Simulation summary

According to r²SCAN, Ir3Au [R-3m] (+2% biaxial strain in the (0001) plane) has a strain normal to the (0001) plane of -1.456 %.
At the vdW-DF3-opt1 level, Zn₆S₃Se₂Te [No. 156] (remark: doubtful: the gap is so narrow that the bands may be crossed or inverted) shows a calculated band gap of 0.10 eV.
At the r²SCAN level, GaBr₂I [No. 194] shows a lattice constant a of 4.682 Å, a lattice constant c of 17.24 Å, a density of 3.618 g/cm³, a mean distance to the nearest neighbour of 2.828 Å, a shortest distance from Ga to its first shell of neighbours of 3.132 Å and a longest distance from Ga to its first shell of neighbours of 3.132 Å.
At the MACE-MPA-0 (machine-learned potential) level, Lu₂AgP₂O [No. 12] (remark: without LO-TO splitting) shows a top optical phonon of 460 cm-1.
According to HISS, Mo₂Ru₃Ni intermetallic [No. 156] has a volume of 13.4 Å³/atom.
At the PET-OMat-S (machine-learned potential) level, CrCo₂Al intermetallic [No. 225] shows a volume of 11.6 Å³/atom.
At the r2SCAN+D3(BJ) level, the rubidium silver thorium oxide Rb₂Ag₂ThO₄ [No. 12] shows a hole mass (harmonic mean over directions) of 1.831 m_e and a highest zone-centre vibration of the computed cell of 631.6 cm⁻¹.
According to r²SCAN, Ge₃O₄ [No. 55] has a calculated band gap of 1.88 eV.
According to PBEsol, Cu₂AlBS₄ [No. 82] (biaxial ε∥ = +1.6%, (001) plane) has a calculated smallest direct gap of 1.684 eV.
At the r²SCAN level, Al₄NAs₃ [No. 38] (biaxial ε∥ = +2%, (010) plane) shows a longest distance from As to its first shell of neighbours of 2.502 Å and a strain normal to the (010) plane of -1.062 %.
According to PET-OMAD-S (machine-learned potential), Hf₂Zr₄B₃C [No. 5] has a shear modulus (Hill average) of 70.62 GPa, a Young's modulus (Hill average) of 177.4 GPa, a highest zone-centre vibration of the computed cell of 556.9 cm⁻¹, an energy of mixing from HfZr2C2 and HfZr2B2 in the Immm structure of 5.086 meV/atom, a Poisson's ratio (Hill average) of 0.256 and a longitudinal speed of sound in a polycrystal of 5.251 km/s.
At the HISS level, AuSn₂ intermetallic [No. 225] (remark: doubtful) shows a mean Fermi velocity of 11.25 10⁵ m/s.
According to r2SCAN+rVV10, the palladium silver nitride PdAgN₂ [No. 194] has a density of states within about 0.2 eV of the Fermi level of 0.819 states/eV per atom.
At the r2SCAN+D3(BJ) level, the strontium hafnium telluride Sr₂HfTe₄ [No. 55] (remark: doubtful: it includes the strain energy of another functional's geometry) shows an energy of formation of -1.51 eV/atom.
As measured, LiNbO3 (R3c) has a volume of 10.62 Å³/atom (300 K, diffraction). According to r²SCAN, lithium niobate [No. 2] has a volume of 12.3 Å³/atom.
According to PBEsol, the lead beryllium zinc selenide PbBe₂ZnSe₄ [No. 6] has a lowest optical phonon at the zone centre (negative if imaginary) of 34.60 cm⁻¹.